Simulation summary

CdHgSTe in P3m1 | Stillinger-Weber (force field) | elastic constant C44 21.16 GPa | Poisson's ratio (Hill) 0.308 | vL (polycrystal) 3.350 km/s | S-wave velocity of the polycrystalline material 1.764 km/s | θD from elastic constants 191.2 K
AuI in P42/ncm, sheet, 1 layer | DFT-LDA | hole effective mass (harmonic mean over directions) 0.406 m_0
chromium silicon telluride in R-3 | HSE06 hybrid DFT | magnetic moment per atom 0.6 μ_B/atom [experimental value: saturation moment per atom = 0.572 μB (single crystal, 2 K, SQUID magnetometry)]
Si3C in C2/m, B_C, x_B = 25% | GFN1-xTB (tight binding) | density of states N(E) averaged over approximately EF ± 0.4 eV 0.179 states/eV per atom
2H-tantalum disulfide in P6_3/mmc, free-standing 2D crystal, number of layers: 1 | PBE+D3(BJ) | cleavage energy 0.5 J m⁻²
cuprite cuprous oxide, Mn_Cu, 1 in every 16 substituted | GGA-PBEsol | M_tot per cell 4.031 μB | maximum spin magnetic moment on a single atom 3.182 μB
HgZnS2 in P3m1, Ga_Hg (site 3 of 3), 1 in every 9 substituted | PET-OMat-S+D3(BJ) (machine-learned potential) | substitution energy -1.4 eV
L10 AuCu in P4/mmm, Ag_Cu, 1 in every 16 substituted | GGA-PBE | density of states N(E) averaged over approximately EF ± 0.4 eV 0.303 states/eV per atom